DFT-PBE gives NiCoGeSi (space group P2_1) (-1% isotropic strain within the (010) plane) a calculated E_gap of 0.00 eV.
DFT-PBEsol gives YLaO3 (space group P3m1) a calculated E_gap of 3.99 eV.
HSE06@PBE predicts that CaWO4 (space group I41/a) (-3% biaxial strain in the (001) plane) has a calculated E_gap of 5.85 eV.
rev-vdW-DF2 gives ZrTaS4 (space group P2/m) (using the TaPtS4 cell parameters) a calculated E_gap of 0.00 eV.
DFT-PBEsol predicts that TaZrGe2 (space group Pmm2) (under 10 GPa pressure) has a calculated E_gap of 0.00 eV.
hybrid DFT (HSE06) gives a freestanding sheet of Sn2TiS6 a calculated E_gap of 1.44 eV.
DFT (r2SCAN) predicts that ZnSO4 (space group F-43m) has a calculated E_gap of 5.29 eV.
optB88-vdW predicts that Y-123 (Cu3Ba2YO7) has a calculated E_gap of 0.00 eV.
WC gives InYN2 (space group P4/nmm) a calculated E_gap of 0.65 eV.
HSEsol gives a freestanding sheet of Ti2HfSe6 (remark: doubtful: the step to a band edge, which was taken from another method's bands, may not hold here) a calculated E_gap of 0.21 eV.
r2SCAN+D3(BJ) predicts that TaMo2ReS8 (space group P2/m) (at 1.5 GPa) has a calculated E_gap of 0.00 eV.
DFT (r2SCAN) gives ordered Rb0.5K0.5Cl (space group P4/mmm) (uniaxial strain ε = -2.4% along [001]) a calculated E_gap of 5.40 eV.
DFT-PBEsol predicts that rutile NiF2 (space group P4_2/mnm) has a calculated E_gap of 1.09 eV. In experiments on it, the band gap is 9.0 eV.
DFT-PBE predicts that AlGaNAs (space group Pmm2) (uniaxial strain ε = +1.5% along [100]) has a calculated E_gap of 0.00 eV.
revPBE gives RuSe2 (space group Pa-3) a calculated E_gap of 0.29 eV. In the lab, RuSe2 (Pa-3) shows a band gap of 0.76 eV (single crystal, optical absorption).
HSE06@PBE gives CdHg2Te3 (space group C2) a calculated E_gap of 1.16 eV.